First-principles data

[LDA] trigonal zirconium ditelluride (P-3m1), two-dimensional structure, 2 layers thick: vacuum work function = 5.2 eV
[PBEsol] GST124, neutral V_Ge defect in a sheet, 28-atom supercell (remark: doubtful): vacuum work function = 5.2 eV
[PBE+D3] Au3Cu (Pm-3m), (111) surface, 4.6 Å film (remark: doubtful: the k-mesh, or the interpolation on it, may be too coarse): vacuum work function = 5.1 eV
[r2SCAN+rVV10] rock-salt YS (Fm-3m), (001) surface, 16.6 Å film: vacuum work function = 2.3 eV
[r²SCAN] PdIn2, (010)-cut slab, ~7 Å thick ({100} of the parent tetragonal lattice), outermost In replaced by Ga: vacuum work function = 4.5 eV
[PBE] ReCoB, (100) film, about 8 Å thick: vacuum work function = 5.3 eV
[HSE06] tellurium-I(0001) surface, 8.0 Å thick: vacuum work function = 5.1 eV; vs experiment: Te (P3121): work function = 4.95 eV
[AM05] tetragonal calcium copper oxychloride(100) surface (I4/mmm), 3.8 Å thick: vacuum work function = 5.3 eV